Computed values

rock-salt RbI in Fm-3m, #225 was studied in HSE06, corrected for spin-orbit coupling, where its formation energy per atom equals -1.64 eV/atom. In the lab, RbI (Fm-3m) shows a formation enthalpy of -1.7 eV/atom (298 K, thermochemical table).